DFT results

La2Y5Hf6N15 (space group Cm) | r2SCAN meta-GGA | bulk modulus K: 188 GPa
Tl3TaS4 (space group I-43m) | HSE06 hybrid DFT | calculated bandgap energy: 3.2 eV; vs expt.: band gap = 2.7 eV (optical absorption edge)